compound & space group & system & functional & remark & result & measured \\
\hline
(101)-oriented platinous sulfide surface & P4_2/mmc, No. 131 & 12.1 Å film & HSE06 & - & computed smallest direct gap 1.657 eV & bulk PtS (P42/mmc): optical gap 0.8 eV (300 K, direct) \\
CrGeTe2 & - & (10-10) slab, about 11 Å thick (on the ordered crystal's own axes), with Se for the outermost Te & PBE & doubtful: the cell may not be fully relaxed & work function 4.52 eV & - \\
Ta2Mo & Fmmm & (001) surface, 20.4 Å film & PBEsol & - & density of states within about 0.2 eV of the Fermi level 0.962 states/eV per atom & - \\
(010)-oriented hafnium titanate surface & P2_1/m, No. 11 & 5.8 Å film & optB88-vdW & doubtful: it includes the strain energy of another functional's geometry & surface energy 0.48 J/m2 & - \\
(10-10)-oriented PtSn2Zn surface & P-3m1, No. 164 & 11.4 Å film & PBE & - & density of states within about 0.2 eV of the Fermi level 0.467 states/eV per atom & - \\
CoMoTa & P3m1, No. 156 & - & PBE & - & lattice constant a 4.435 Å; lattice constant c 2.673 Å; density 12.25 g/cm³; mean distance to the nearest neighbour 2.673 Å; mean distance from Co to its 8 nearest neighbours 2.695 Å & - \\
(11-20)-oriented As2GaIn surface & P3m1, No. 156 & 10.3 Å film & PBEsol & - & mean distance to the nearest neighbour 2.486 Å; distance between the film's outermost nuclei 8.973 Å; shortest distance between two atoms 2.410 Å & - \\
(001)-oriented rock-salt yttrium(III) nitride surface & - & 22.1 Å film & PBE & - & ionization potential 3.24 eV & - \\
iridium ditelluride & P-3m1, No. 164 & Si_Ir, 1 in 9 & PBE+D3(BJ) & - & density of states within about 0.4 eV of the Fermi level 0.475 states/eV per atom & - \\
MoTe4W & Pmmn, No. 59 & freestanding sheet, 4 layers & HSE06@PBE & - & ionization potential 4.79 eV & - \\
PdPt3Sb4Sc4 & P-43m, No. 215 & - & PBEsol & - & electron effective mass 0.97 m_e & - \\
rhombohedral Cr2S3 & R-3 & Br substituting for S, 1 in 18 & r2SCAN & - & substitution energy 0.38 eV & - \\
BiSb3SeTe5 & Cm & sheet, 2 layers & PBEsol+D3(BJ) & - & electron affinity 4.29 eV & - \\
Ge4Si & C2/m, No. 12 & - & r²SCAN0 & - & computed widest gap near the Fermi level 1.596 eV; computed gap between filled and empty levels 1.596 eV & Ge0.8Si0.2 (diamond, random alloy, Fd-3m): band gap 0.85 eV (300 K) \\
C2SiV & P3m1, No. 156 & - & PET-MAD-S 1.6 (machine-learned potential) & - & lowest optical phonon at the zone centre (negative if imaginary) 129.2 cm⁻¹ & - \\
(001)-oriented RhRu surface & C2/m, No. 12 & 4.1 Å film & PBEsol & - & work function 5.11 eV & - \\
In3N4Sc & P-43m, No. 215 & O_N, 1 in 16 & LDA & doubtful: it includes the strain energy of another functional's geometry & substitution energy -2.44 eV & - \\
rock-salt magnesium monoxide & - & neutral V_Mg, 32-atom cell & PBEsol & doubtful: the moment doesn't fit the electron count, so bands are partly filled on this k-mesh & net spin moment of the cell 1.755 μB; largest spin moment on one atom 0.137 μB & - \\
niobyl phosphate & P4/nmm, No. 129 & - & PBEsol & - & density 4.016 g/cm³; mean distance to the nearest neighbour 1.603 Å; lattice constant a 6.445 Å; lattice constant c 4.060 Å; mean distance from Nb to its 6 nearest neighbours 1.997 Å & - \\
C6Ge2PbSi3 & P31m, No. 157 & - & LAK & - & electron effective mass 0.45 m_e & - \\
Ti2AlN & P63/mmc & neutral O interstitial, 32-atom cell, from the pure elements & SevenNet-l3i5 (machine-learned potential) & - & formation energy -2.78 eV & - \\
(001)-oriented cubic columbium carbide surface & - & 17.9 Å film & RPBE & - & work function 3.54 eV & NbC (Fm-3m): work function 4.1 eV \\
O8Sn3V2 & C2, No. 5 & - & rev-vdW-DF2 & - & hole mass (harmonic mean over directions) 1.136 m_e & - \\
(11-20)-oriented CHfW surface & P3m1, No. 156 & 7.8 Å film & PBE & - & mean distance to the nearest neighbour 2.115 Å; distance between the film's outermost nuclei 6.332 Å; shortest distance between two atoms 2.005 Å & - \\